Calculated properties

| compound | symmetry | case | functional | atomic volume [Å³ per atom] | experiment |
|---|---|---|---|---|---|
| B3AlN2Sb2 | Pmm2 | - | GGA-PBEsol | 13.4 | - |
| double perovskite LuNaCs$_{2}$Cl$_{6}$ | - | - | PET-MAD-S 1.6 (machine-learned potential) | 30.1 | - |
| ordered Sc$_{0.5}$Al$_{0.25}$In$_{0.25}$N | Fmmm | - | PET-OMat-S (machine-learned potential) | 11.2 | - |
| zirconium platinum germanide ZrPtGe | F$\bar{4}$3m | - | PET-OMat-S+D3(BJ) (machine-learned potential) | 19.3 | ZrPtGe (Pnma): volume = 16.91 Å³/atom (295 K, diffraction) |
| PdAuAl4 | R-3m | at 7.5 GPa | GGA-PBE | 17.0 | - |
| lonsdaleite (carbon) | - | - | AIREBO (force field) | 5.6 | volume = 5.56 Å³/atom (diffraction) |
| bcc nickel | - | - | revPBE | 11.2 | Ni (Fm-3m): volume = 10.94 Å³/atom (diffraction) |
| Sn$_{2}$CSiO$_{8}$ | Cmmm | - | GGA-PBEsol | 11.0 | - |
| AlB$_{7}$P$_{8}$ | P$\bar{6}$m2 | - | PBE+D3(BJ) | 16.2 | - |
| lithium nickel copper oxide Li$_{2}$NiCuO$_{4}$ | P2/m | - | GGA-PBEsol | 8.5 | - |
| wurtzite GaN | P63mc | - | GGA-PBE | 11.8 | volume = 11.52 Å³/atom (diffraction) |
| Au (gold) | Im$\bar{3}$m | - | SCAN | 17.1 | Au (Fm-3m): volume = 16.96 Å³/atom (diffraction) |